Task: estimate the SCAN result for NiCl2 (space group P-3m1) (at 3 GPa).
Answer: maximum site-projected spin moment 1.608 Bohr magnetons
In the lab, NiCl2 (CdCl2 type, R-3m) at ambient pressure shows an ordered moment of 2.11 μB (for Ni).

Q: What does DFT (PBE) give for rhombohedral BiFeO3 (space group R3c) (at 2 GPa)?
A: The maximum site-projected spin moment is 3.506 Bohr magnetons.
Experimentally, BiFeO3 (rhombohedrally distorted perovskite, R3c) at ambient pressure has an ordered moment of 4.11 μB (single crystal, for Fe).

Q: What does PBE+U give for Cr<sub>4</sub>O<sub>9</sub>Rb<sub>2</sub> (space group P4<sub>2</sub>/m, tetragonal)?
A: The maximum site-projected spin moment is 2.120 Bohr magnetons.

Q: What does DFT (PBEsol) give for CoNiTi2O6 (space group R3) (+3.6% uniaxial strain along [0001], other dimensions held) (remark: not the ground state)?
A: The maximum site-projected spin moment is 2.410 Bohr magnetons, the E<sub>strained</sub> − E<sub>unstrained</sub> is 10.39 meV per atom and the uniaxial stress (tension positive) is 9.158 GPa.